At the r2SCAN+rVV10 level, Mg5Te4S (I-4m2) shows an atomic volume of 30.9 Å^3/atom.
According to r2SCAN, intrinsic part, bands filled at 300 K, MnP-type ZrTe has a r²SCAN intrinsic SHC for a spin current polarized along its flow direction of 47 ħ/e S/cm and a spin Hall conductivity (r2SCAN) of -67 ħ/e S/cm.
According to HSE06 hybrid DFT, Cu2GaBS4 (I-4) (remark: without LO-TO splitting) has a highest Γ-point phonon frequency of 637 1/cm.
In experiments on Zr (P63/mmc), the work function is 3.9 eV (thermionic emission). According to r2SCAN meta-GGA, the alpha-Zr (10-11) surface (P63/mmc) has a vacuum work function of 3.80 eV.
At the r2SCAN meta-GGA level, MgGeP2O8 (C2/m) shows a B0 of 101 GPa.
At the r2SCAN meta-GGA level, AlCrB (Cmcm) shows a width of the photon-energy range with indefinite permittivity of 0.00 eV, a CIELAB chroma of 4, a CIELAB lightness of 76, an a* (+ red, − green) of 1, a CIELAB b* of 4 and a minimum ħω_p over polarizations of 1.24 eV.
Experiment gives ScHoO3 (Pnma) a band gap of 5.95 eV (film, ellipsometry). According to an optimally tuned hybrid, ScHoO3 (Pnma) (remark: 4f levels left out) has a calculated bandgap energy of 7.17 eV.
According to r2SCAN+rVV10, SnAlMo3Nb3 (R3) has a G-modulus of 97 GPa and a Young's modulus E of 251 GPa.
At the r2SCAN meta-GGA level, HgNi2Tb6 (Immm) shows an atomic volume of 25.0 Å^3/atom.
At the r2SCAN+U with independent particles and r2SCAN+U's gap, at 589 nm level, rock-salt NiO shows a double refraction at 589 nm (if that is longer than the direct-gap wavelength) of 0.000 and a n at 589 nm (for ħω < direct Eg) of 2.43.
At the HSE06, on the structure from r2SCAN+U, of the electrons alone, at long wavelengths level, UMnO4 (Imma) shows a birefringence of 0.280 and an index of refraction of 2.254.
At the r2SCAN+rVV10 level, the CsAsOF4 (11-1) surface (P21/c) shows a surface energy γ of 0.23 J/m².
At the HSE06 with spin-orbit coupling level, Bi6TiO16P2 (C2) shows a HSE06 band gap including spin–orbit coupling of 3.73 eV.
According to r2SCAN+rVV10, Cd2SeS (P3m1) has a lattice thermal conductivity κa at 300 K from r2SCAN BTE calculations of 6.53 W/(m·K), a κL along b at 300 K (r2SCAN, phonon BTE) of 6.53 W/(m·K), a κph ∥ c (300 K, BTE, r2SCAN) of 6.13 W/(m·K), a cutoff MFP giving half of the total lattice thermal conductivity at 300 K by the BTE with the r2SCAN meta-GGA of 99.2 nm, a directionally averaged lattice thermal conductivity κl at 300 K for a monoisotopic composition (Peierls–Boltzmann equation, r2SCAN) of 6.54 W/(m·K) and a 4-phonon to total scattering rate ratio for heat-carrying modes (phonon BTE, r2SCAN, 300 K) of 40.4 %.
At the r2SCAN meta-GGA level, MgCN2 (R-3m) shows a crystallographic density Dx of 2.43 g/cc and an energy above the convex hull of competing phases of -318 meV atom⁻¹.
According to r2SCAN, with HSE06's ε∞, AlGdO3 perovskite has a highest zone-centre vibrational frequency including the LO shift of 753 1/cm and a maximum refractive index n over all polarization directions of 2.00.
According to r2SCAN+U, VSmO3 (Pnma) has a G-modulus of 86 GPa and a Young's modulus E of 226 GPa.
At the r2SCAN+rVV10 level, Sn3Te4 (R-3m) shows an atomic volume of 31.8 Å^3/atom.
At the AMSET (on r2SCAN's bands) level, ilmenite BiNaO3 (R-3) shows an electron drift mobility in the photodiode of 69.1 cm2/V·s and a photodiode hole mobility μh of 1.1 cm2/V·s.
When Ga2ZnS4 (I-4) is measured, the density is 3.8 g/cm³ (defect chalcopyrite, structure assignment uncertain). According to HSE06 hybrid DFT, defect chalcopyrite Ga2ZnS4 (I-4) has a calculated direct gap Eg^dir of 3.49 eV and a crystallographic density Dx of 3.71 g/cc.
At the r2SCAN meta-GGA level, Sn2Ti6N (P-3m1) shows a calculated bandgap energy of 0.00 eV.
At the HSE06 hybrid DFT level, GaYN2 (Pmc21) shows a formation enthalpy of -0.97 eV atom⁻¹.
According to r2SCAN meta-GGA, Zr2BC (Cmcm) has a crystallographic density Dx of 6.31 g/cc, an energy above the convex hull of competing phases of 66 meV atom⁻¹, a crystal binding energy relative to isolated atoms of 7.18 eV atom⁻¹ and a DOS at EF of 0.33 per eV per atom.
According to r2SCAN+U, V3GaO8 (Cm) has a B0 of 149 GPa.